r²SCAN+rVV10 run on LiBaBiTe in Imm2 finished: energy of formation = -1.29 eV/atom
PET-MAD, Reuss's bound at 300 K (on a structure that the potential relaxed and DFT didn't) run on HfZr in Pnma finished: Reuss bulk modulus at 300 K by a learned potential = 86 GPa
r2SCAN run on BaMgPb in P4/nmm finished: calculated band gap = 0.00 eV
phonons alone in r²SCAN, at 300 K run on MgNbB4 in Immm finished: mean free path of electrons at 300 K in r2SCAN = 14.3 nm
PBEsol, Reuss's bound at 300 K run on LuNiCd7 in Cmcm finished: Reuss bulk modulus at 300 K by PBEsol = 64.9 GPa
r2SCAN run on BiAuO2 in P2_1/m finished: static permittivity = 26.8
phonons alone in PBEsol, at 300 K run on SrPd2As2 in I4/mmm finished: mean free path of electrons at 300 K = 5.5 nm
HSE06 run on NaN3 in Immm finished: calculated least direct gap = 5.42 eV, density = 1.64 g/cm³, energy above competing phases = 51 meV/atom; vs measured: NaN3 (F5_1, trigonal, R-3m): density 1.846 g/cm³
r²SCAN+rVV10 run on ilmenite AgBiO3 finished: volume = 14.4 Å³/atom; vs measured: volume 14.81 Å³/atom (diffraction)
r²SCAN+rVV10 run on Rb3H2(OH) in P2/m finished: energy of formation = -0.77 eV/atom
r2SCAN run on LiCu2S2 in I-42d finished: density = 4.28 g/cm³, energy above competing phases = 28 meV/atom, cohesive energy = 3.67 eV/atom, states at Fermi level = 0.50 per eV per atom
r2SCAN run on PbICl in Pnma finished: density = 6.27 g/cm³, energy above competing phases = 15 meV/atom, cohesive energy = 2.86 eV/atom